Q: What does r2SCAN+rVV10 give for Sn2(SO4)3 (P-1)?
A: The theoretical direct band gap with SOC is 3.95 eV.

Measurements on Sr2SnO4 (Cmce) find an optical gap of 4.6 eV (roughly, at an unstated temperature, by optical absorption).
Task: estimate the DFT-r2SCAN result for distrontium stannate (P42/ncm).
Answer: theoretical direct band gap with SOC 3.62 eV

Q: What does r2SCAN+rVV10 give for GeTeSe (P1)?
A: The theoretical direct band gap with SOC is 0.31 eV.

Q: What does r2SCAN+rVV10 give for AgCuCdSiTe4 (I-4)?
A: The theoretical direct band gap with SOC is 0.47 eV.

Task: estimate the r2SCAN+rVV10 result for Bi14PdBr16 (P-1).
Answer: theoretical direct band gap with SOC 0.91 eV

Task: estimate the r2SCAN+rVV10 result for CuTe2Cl (P21/c).
Answer: theoretical direct band gap with SOC 0.82 eV

When ZnTe (cubic, F-43m) is measured, the band gap is 2.2 eV (298 K).
Q: What does r2SCAN+rVV10 give for zinc telluride (P-3m1)?
A: The theoretical direct band gap with SOC is 0.97 eV.

In experiments on Sr2Ta2O7 (Cmcm), the band gap is 4.6 eV.
Task: estimate the DFT-r2SCAN result for strontium pyrotantalate (Cmcm).
Answer: theoretical direct band gap with SOC 3.43 eV

Q: What does r2SCAN+rVV10 give for ThHTeI (R3m)?
A: The theoretical direct band gap with SOC is 2.08 eV.

Q: What does DFT-r2SCAN give for Cu2CdSnSeS3 (Cm)?
A: The theoretical direct band gap with SOC is 0.22 eV.

Q: What does r2SCAN+rVV10 give for C17H15IN2O (C2)?
A: The theoretical direct band gap with SOC is 3.09 eV.

Task: estimate the r2SCAN+rVV10 result for Rb2Sb2Se3S (P1).
Answer: theoretical direct band gap with SOC 1.68 eV